DFT (r2SCAN) predicts that KCo₂Se₂ (I4/mmm) (remark: the magnetic order is undecided) has a largest atomic moment of 2.22 μB, a magnetisation of 0.00 T, a size of the spin polarisation at Fermi level of 0.0 % and a lead of parallel spins over the best other order of -2 meV per magnetic atom. In experiments on it, the ordered moment is 0.6 μB (for Co, powder neutron diffraction). DFT (r2SCAN) gives MnCoB (P4/mbm) a largest atomic moment of 3.04 μB, a magnetisation of 1.85 T, a size of the spin polarisation at Fermi level of 19 % and a lead of parallel spins over the best other order of 8 meV per magnetic atom. DFT (r2SCAN) predicts that Ti3V2Fe4Sn3 (P-3m1) (remark: the magnetic order is undecided) has a largest atomic moment of 2.64 μB, a magnetisation of 0.00 T and a size of the spin polarisation at Fermi level of 0.0 %. DFT (r2SCAN) gives Mn₃Co₂Si₃ (P6₃/mcm) a largest atomic moment of 3.18 μB, a magnetisation of 1.27 T, a size of the spin polarisation at Fermi level of 14 % and a lead of parallel spins over the best other order of 47 meV per magnetic atom. DFT (r2SCAN) predicts that NaFeO2 (I-42d) has a largest atomic moment of 3.52 μB, a magnetisation of 0.00 T and a lead of parallel spins over the best other order of -411 meV per magnetic atom. In the lab, NaFeO2 (R-3m) shows a saturation moment per atom of 1.25 μB (in a saturating field, pulsed-field magnetization to 25 T). In the lab, NaFeO2 (β, Pna21) shows an ordered moment of 4.2 μB (for Fe, 290 K). DFT (r2SCAN) predicts that LiMn2O4 (I41/amd) has a largest atomic moment of 2.83 μB, a magnetisation of 0.00 T, a size of the spin polarisation at Fermi level of 0.0 % and a lead of parallel spins over the best other order of -42 meV per magnetic atom. r²SCAN+rVV10 predicts that MnSbO (P4/nmm) has a largest atomic moment of 3.71 μB, a magnetisation of 0.00 T and a size of the spin polarisation at Fermi level of 0.0 %. DFT (r2SCAN) gives Be4Co3S7 (C2) a largest atomic moment of 2.28 μB, a magnetisation of 0.00 T and a lead of parallel spins over the best other order of -107 meV per magnetic atom. PBE+U predicts that MnO (P4₂/mnm) has a largest atomic moment of 4.03 μB, a magnetisation of 0.00 T and a lead of parallel spins over the best other order of -105 meV per magnetic atom. When MnO (Fm-3m) is measured, the ordered moment is 4.58 μB (for Mn). r²SCAN+U predicts that Fe₃In₂F₁₅ (P4/mmm) has a largest atomic moment of 4.07 μB, a magnetisation of 0.00 T and a lead of parallel spins over the best other order of -134 meV per magnetic atom. DFT (r2SCAN) gives Ce₄Fe₃B₆ (R-3m) a largest atomic moment of 3.13 μB, a magnetisation of 0.00 T and a size of the spin polarisation at Fermi level of 0.0 %. DFT (r2SCAN) gives LaCo₂As₂ (I4/mmm) a largest atomic moment of 1.03 μB, a magnetisation of 0.27 T, a size of the spin polarisation at Fermi level of 4 % and a lead of parallel spins over the best other order of 5 meV per magnetic atom. In the lab, LaCo2As2 (I4/mmm) shows a saturation moment per atom of 0.2 μB (single crystal, 2 K, magnetization against field). r²SCAN+U predicts that LiFeO₂ (P-4n2) has a largest atomic moment of 3.95 μB, a magnetisation of 0.00 T and a lead of parallel spins over the best other order of -196 meV per magnetic atom. In the lab, LiFeO2 (tetragonal, I41/amd) shows an ordered moment of 4.5 μB (for Fe, 77 K). DFT (r2SCAN) predicts that MnP (Fm-3m) has a largest atomic moment of 3.77 μB and a lead of parallel spins over the best other order of 5.1 meV per magnetic atom. As measured, MnP (Pnma) has an ordered moment of 1.29 μB (for Mn, roughly, in the ferromagnetic phase). DFT (r2SCAN) predicts that ordered MnAs₀.₅P₀.₅ (P-6m2) has a largest atomic moment of 3.35 μB, a magnetisation of 0.00 T, a size of the spin polarisation at Fermi level of 0.0 % and a lead of parallel spins over the best other order of -22 meV per magnetic atom. r²SCAN+U gives CuMnCl₄ (I-4m2) (remark: the magnetic order is undecided) a largest atomic moment of 4.45 μB, a magnetisation of 0.35 T, a size of the spin polarisation at Fermi level of 100 % and a lead of parallel spins over the best other order of -6 meV per magnetic atom.